We ran r²SCAN on La₃Nb₂Ge₂ (Cmmm) and found that its computed E_g is 0.0 eV.

We ran r²SCAN on BaSrY₂S₅ (Pbam) and found that its atomic volume is 27 Å3/atom.

When Fe₁₁Ti₄O₂₀ (C2/c) is calculated with r²SCAN+U, the shear modulus of elasticity is 52 GPa and the Young's modulus (Y) is 140 GPa.

We ran r²SCAN on CaCuZnMnSe4 (Pc) and found that its E_f is -0.9 eV/atom.

When Ti₂SnO₄ (P2₁/c) is calculated with r²SCAN+U+rVV10, the E_f is -2.6 eV/atom.

When NaFe₃Pt₂O₉ (P6₃/mcm) is calculated with r²SCAN+U, the atomic volume is 11 Å3/atom.

Measurements on ThSe2 (Pnma) find a volume of 25.41 Å³/atom (diffraction). When ThSe2 (P-62m) is calculated with r²SCAN, the atomic volume is 26 Å3/atom.

When Mg₆As (P1̄) is calculated with r²SCAN, the mass density is 2.28 g/cm^3, the formation energy with respect to competing phases is 61 meV/atom, the atomization energy per atom is 2.10 eV/atom and the DOS at E_F is 0.29 per eV per atom.

When ZnFeO₂ (Cm) is calculated with r²SCAN+U, the atomic volume is 12 Å3/atom.

When NbO₂F (niobium dioxide fluoride) (R3m) is calculated with r²SCAN, the magnetic moment is 0.0 μB/atom.

When GaGeF₇ (P2₁/c) is calculated with r²SCAN+rVV10, the magnetic moment is 0.0 μB/atom.

When Zn₃MoO₅ (C2/m) is calculated with r²SCAN, the atomic volume is 11 Å3/atom.

We ran r²SCAN+rVV10 on TiNiAs₂ (P3̄m1) and found that its magnetic moment is 0.0 μB/atom.

When Ti₅VNi₄ (P4/m) (ISPIN = 1) is calculated with r²SCAN, the E_f is -0.3 eV/atom.

When MgNb (P4/nmm) is calculated with r²SCAN, the E_f is 0.0 eV/atom.

We ran r²SCAN on CrS₂ (chromium disulfide) (Fd3̄m) and found that its atomic volume is 18 Å3/atom.

When GeIr₂O₆ (P3̄1m) is calculated with r²SCAN (remark: the magnetic order is undecided), the magnetic moment is 0.2 μB/atom.

When K₂LiSb₃O₉ (P3̄) is calculated with an optimally tuned hybrid with spin-orbit coupling, the computed E_g is 5.4 eV.

We ran r²SCAN+U on NiFeHfO₅ (Pbam) and found that its computed E_g (direct) is 0.44 eV.

We ran r²SCAN on FeAgAl2 (C2/m) and found that its maximum on-site magnetic moment is 2.38 Bohr magnetons, its saturation magnetization is 0.00 T, its abs((N_↑ − N_↓)/(N_↑ + N_↓)) at E_F is 0.00 % and its lowest energy among non-FM spin configurations, referenced to FM is -97 meV per magnetic atom.

When PbFe₂TeO₆ (Cmc2₁) is calculated with r²SCAN+U, the mass density is 6.75 g/cm^3 and the formation energy with respect to competing phases is 59 meV/atom.

In the lab, TiO2 (phase not stated) shows a formation enthalpy of -3.246 eV/atom (298.15 K). When TiO₂ (titanium(IV) oxide) (P3̄m1) is calculated with r²SCAN+rVV10, the E_f is -3.2 eV/atom.

We ran r²SCAN on Mg₅Co₂Ni₆Zn₃ (R3̄m) and found that its computed E_g is 0.0 eV.

We ran r²SCAN on SrLa₃SbSe₄ (C2/m) and found that its computed E_g is 0.0 eV.